DFT results

With r2SCAN meta-GGA, we obtain for CaMg4HgSi (calcium magnesium mercury silicide) (P4/mmm) a formation energy per atom of -0.15 eV/atom. With r2SCAN meta-GGA, we obtain for ScNbO4 (scandium niobium oxide) (I4_1md) a formation energy per atom of -3.32 eV/atom. Calculations on ZrFe5 (F-43m) with r2SCAN, Reuss's bound at 300 K yield a bulk modulus in the Reuss approximation at T = 300 K from the r2SCAN meta-GGA of 155.2 GPa. Calculations on CuCrP2S6 (P21/c) with HSE06 hybrid DFT yield a calculated bandgap energy of 2.31 eV. With rev-vdW-DF2, we obtain for SrCaSbI (R3m) a magnetic moment of 0.00 μB/atom. Calculations on Mn4Co8AlSi3 (manganese cobalt aluminum silicide) (Pm-3m) with r2SCAN meta-GGA yield a mass per unit volume of 7.58 g/cm^3, a decomposition energy (negative if stable) of -3 meV atom⁻¹, a cohesive energy of 4.74 eV/atom and a density of states at the Fermi level of 0.33 per eV per atom. Calculations on Cu2Ta4O11 (copper tantalum oxide) (C2/c) (temperature: 300) with Boltzmann equation in PET-MAD, on a structure that the potential relaxed and DFT didn't yield a mean phonon thermal conductivity κ_ph at 300 K from the Peierls-Boltzmann equation with a learned interatomic potential of 1.55 W/m-K, a lattice thermal conductivity along the most conductive direction at 300 K from the Boltzmann transport equation with a machine-learned potential of 2.03 W/m-K, a lowest directional lattice thermal conductivity at 300 K from the Boltzmann transport equation with a machine-learning interatomic potential of 1.29 W/m-K, a κ_ph anisotropy ratio (max/min, 300 K, MLFF + BTE) of 1.58, a mean phonon thermal conductivity κ_ph at 300 K for isotopically pure material (Boltzmann transport, machine-learned force field) of 1.55 W/m-K and an average phonon broadening relative to mode frequency at 300 K from the BTE with a machine-learning force field of 5.42 %. Calculations on MgHf2CoNi2Sb3 (Pnma) with r2SCAN meta-GGA yield a volume per atom of 17.9 Å^3/atom. Calculations on a (010) slab of CaAlTiN3 (calcium aluminum titanium nitride) (Cc) with GGA-PBEsol yield an ionisation energy of 4.19 eV. With r2SCAN meta-GGA, we obtain for KSr3Hf2Nb2O12 (P-4m2) a volume per atom of 13.5 Å^3/atom. With r2SCAN meta-GGA, we obtain for the (11-20) surface of Hf3O (R-3c) a surface formation energy of 2.10 J m-2. Calculations on a (001) slab of Pt-Ga compound PtGa (Pnma) with r2SCAN meta-GGA yield a vacuum work function of 4.35 eV. Calculations on ZnBe(CN2)2 (I-42d) with r2SCANh yield an optical permittivity ε_opt of 3.44, a min ω_opt(Γ) of 49 1/cm and a top of the phonon spectrum at Γ with the LO–TO correction applied of 2315 1/cm. Calculations on ordered Nb3Sn0.25Ge0.75 (Fm-3) with r2SCAN meta-GGA yield a modulus of rigidity (G) of 57 GPa and a tensile modulus of 154 GPa. With r2SCAN meta-GGA, we obtain for Ti2SeS (P-6m2) a formation energy per atom of -1.46 eV/atom. Calculations on LiMn3Te4 (P-43m) with r2SCAN meta-GGA yield a volume per atom of 31.0 Å^3/atom. Calculations on BaLaAlSiO6 (F-43m) with r2SCAN meta-GGA yield a modulus of rigidity (G) of 135 GPa and a tensile modulus of 334 GPa. With r2SCAN meta-GGA, we obtain for Na5Ba4SrMg5Ga5Se20 (P1) an optical permittivity ε_opt of 4.97, a min ω_opt(Γ) of 27 1/cm, a top of the phonon spectrum at Γ with the LO–TO correction applied of 339 1/cm and a mean wavenumber of the polar vibrational modes of 70 1/cm. Calculations on the Ru-Al compound RuAl2 (I4/mmm) with HSE06 hybrid DFT yield a calculated bandgap energy of 0.45 eV. In the lab, RuAl2 (Fddd) shows a band gap of 0.3 eV (polycrystal, 95% dense, Arrhenius fit of resistivity above 500 K). Calculations on BiInO2 (bismuth indium oxide) (P6_3/mmc) with r2SCAN+rVV10 yield a modulus of rigidity (G) of 41 GPa and a tensile modulus of 111 GPa. With r2SCAN+U, we obtain for ZrTi2O3 (P-62m) a volume per atom of 11.2 Å^3/atom. With Boltzmann equation in PET-MAD, on a structure that the potential relaxed and DFT didn't, we obtain for Tl2CuAsO4 (P2_1/c) (temperature: 300) an average phonon broadening relative to mode frequency at 300 K from the BTE with a machine-learning force field of 10.46 %. Calculations on LuHfNb3W3O20 (Cmm2) with r2SCAN+rVV10 yield a volume per atom of 13.1 Å^3/atom. Calculations on Sc5Zr4TiCo5Ni5As10 (R3m) with r2SCAN with the gap of HSE06, with independent particles yield an Im(ñ) of the film at 365 nm of 2.55 and a thin-film refractive index (n) at λ = 365 nm of 3.89.